First-principles data

r²SCAN+D3(BJ) gives tetragonal H4NBr (ε = +1.5% along [100], all other strain components zero) (remark: without LO-TO splitting) a highest optical phonon frequency at Γ of 3267 cm⁻¹. As measured, unstrained H4NBr (phase II, disordered cubic (CsCl type), P-43m) has a highest zone-centre phonon of 3135 cm⁻¹ (single crystal, 300 K, F2 N-H stretch (nu3), highest Raman-active fundamental, Raman scattering).

DFT-PBEsol gives AlGaZnSe3Te (P1) (remark: without LO-TO splitting) a highest optical phonon frequency at Γ of 354 cm⁻¹.

DFT-PBEsol predicts that HgCdS2 (I-42d) (remark: without LO-TO splitting) has a highest optical phonon frequency at Γ of 284 cm⁻¹.

DFT (LDA) predicts that Ni2TaMg (Fm-3m) (remark: without LO-TO splitting) has a highest optical phonon frequency at Γ of 333 cm⁻¹.

PET-OMAD-S (machine-learned potential) gives ZnCu2GeTe3S (Cm) (+2.4% [010] uniaxial strain) (remark: without LO-TO splitting) a highest optical phonon frequency at Γ of 303 cm⁻¹.

rVV10 gives ZrReSeTe3 (P3m1) (remark: without LO-TO splitting) a highest optical phonon frequency at Γ of 241 cm⁻¹.

PET-OMat-S (machine-learned potential) predicts that BiIn2LiS2 (I-4m2) (remark: without LO-TO splitting) has a highest optical phonon frequency at Γ of 333 cm⁻¹.

PET-MAD-S 1.6+D3(BJ) (machine-learned potential) predicts that Mg4Cl3FAt4 (I-42m) (remark: without LO-TO splitting) has a highest optical phonon frequency at Γ of 321 cm⁻¹.

HISS gives NiSi2 (Fm-3m) (remark: without LO-TO splitting) a highest optical phonon frequency at Γ of 347 cm⁻¹.

vdW-DF-cx predicts that Mg3BN3 (P4/mmm) (remark: without LO-TO splitting) has a highest optical phonon frequency at Γ of 1723 cm⁻¹.

EAM (force field) gives Co3Ni2Pt (P4/mmm) (remark: without LO-TO splitting) a highest optical phonon frequency at Γ of 304 cm⁻¹.

PET-OMAD-S+D3(BJ) (machine-learned potential) predicts that Hg6MgSe5Te2 (R3m) (-0.8% equibiaxial strain in (0001)) (remark: without LO-TO splitting) has a highest optical phonon frequency at Γ of 315 cm⁻¹.

PET-MAD-S 1.6+D3(BJ) (machine-learned potential) gives ZnHgMg2S4 (R3m) (remark: without LO-TO splitting) a highest optical phonon frequency at Γ of 395 cm⁻¹.

DFT-PBEsol gives Ag2TeI4 (I4/m) (+1.6% equibiaxial strain in (100)) (remark: without LO-TO splitting) a highest optical phonon frequency at Γ of 142 cm⁻¹.

r²SCAN+D3(BJ) predicts that W2Mo2Se7S (Cm) (-0.5% [001] uniaxial strain) (remark: without LO-TO splitting) has a highest optical phonon frequency at Γ of 414 cm⁻¹.

SevenNet-l3i5 (machine-learned potential) gives AlTi5 (Cmmm) (remark: without LO-TO splitting) a highest optical phonon frequency at Γ of 273 cm⁻¹.

BEEF-vdW predicts that GaPtHf (P63/mmc) (remark: without LO-TO splitting) has a highest optical phonon frequency at Γ of 218 cm⁻¹.

DFT-r2SCAN gives GaAl3N3P (Amm2) (at 6 GPa) (remark: without LO-TO splitting) a highest optical phonon frequency at Γ of 640 cm⁻¹.

rVV10 gives C3BrN (P21/m) (at 2 GPa) (remark: without LO-TO splitting) a highest optical phonon frequency at Γ of 2235 cm⁻¹.

PET-OMAD-S (machine-learned potential) gives Sn3Ge2C (I-4m2) (remark: without LO-TO splitting) a highest optical phonon frequency at Γ of 452 cm⁻¹.

PET-OMat-S (machine-learned potential) predicts that Cu3Y2Si (R-3m) (remark: without LO-TO splitting) has a highest optical phonon frequency at Γ of 233 cm⁻¹.

DFT-r2SCAN gives CuS (P63mc) (remark: without LO-TO splitting) a highest optical phonon frequency at Γ of 328 cm⁻¹. When CuS (P63/mmc) is measured, the highest zone-centre phonon is 475 cm⁻¹ (film, Raman spectroscopy).

DFT-r2SCAN gives Mg4SeTe3 (Cmmm) (remark: without LO-TO splitting) a highest optical phonon frequency at Γ of 309 cm⁻¹.

HSEsol+SOC gives RuLa (Pm-3m) (remark: without LO-TO splitting) a highest optical phonon frequency at Γ of 120 cm⁻¹.